First-principles data

Crystal; Symmetry; Case; experiment; Functional; Remark; Result
delta-WN; P-6m2; -; bulk modulus = 342 GPa (powder, hydrostatic volume compression); GGA-PBEsol; -; bulk elastic modulus 407 GPa
BeInAlTeSe3; P1; -; -; r2SCAN meta-GGA; -; "lowest Γ-point phonon frequency excluding acoustic modes (imaginary reported as negative) 69.66 cm-1; ε_∞ (isotropic average) 6.537; long-wavelength index of refraction (isotropic average) 2.557"
monoclinic Cu2HgGeTe2SSe; No. 8; uniaxial strain ε = +1.2% along [001]; -; r2SCAN meta-GGA; -; lowest Γ-point phonon frequency excluding acoustic modes (imaginary reported as negative) 25.57 cm-1
Ag2NiGeS4; I-4; -; -; PBEsol+SOC; -; "DOS near E_F (about ±0.2 eV) 0.582 states/eV per atom; largest atomic spin magnetic moment 0.980 μ_B; maximum on-site orbital magnetic moment (absolute value) 0.120 μ_B"
trigonal CsRbWF6; No. 156; -; -; GGA-PBEsol; without LO-TO splitting; highest Γ-point phonon frequency 594 cm-1
Sc2SbTe; P4/mmm; -; -; r2SCAN meta-GGA; -; "phonon-limited basal-plane resistivity at 300 K 28.34 micro-ohm cm; phonon-limited resistivity along the c axis at 300 K 23.69 micro-ohm cm; total EPC strength λ 0.309; electronic mean free path ℓ at 300 K 6.833 nm"
YInS2; R3m; -; -; r²SCANh; -; theoretical band gap 1.73 eV
rhombohedral LiGePSe; No. 160; -; -; WC; doubtful: it includes the strain energy of another functional's geometry; E_form -0.43 eV/atom
cubic LiHfPdGa; No. 216; -; -; SOGGA; without LO-TO splitting; highest Γ-point phonon frequency 411 cm-1
LaIn2BiTe4; P2/m; -; -; SevenNet-l3i5 (machine-learned potential); -; E_form -0.64 eV/atom
orthorhombic CdHg4STe4; No. 44; -; -; SOGGA; -; E_form -0.17 eV/atom
rhombohedral La3FeBi; No. 160; +1% (0001) biaxial strain; -; r2SCAN meta-GGA; -; volume per atom 29.8 Å^3/atom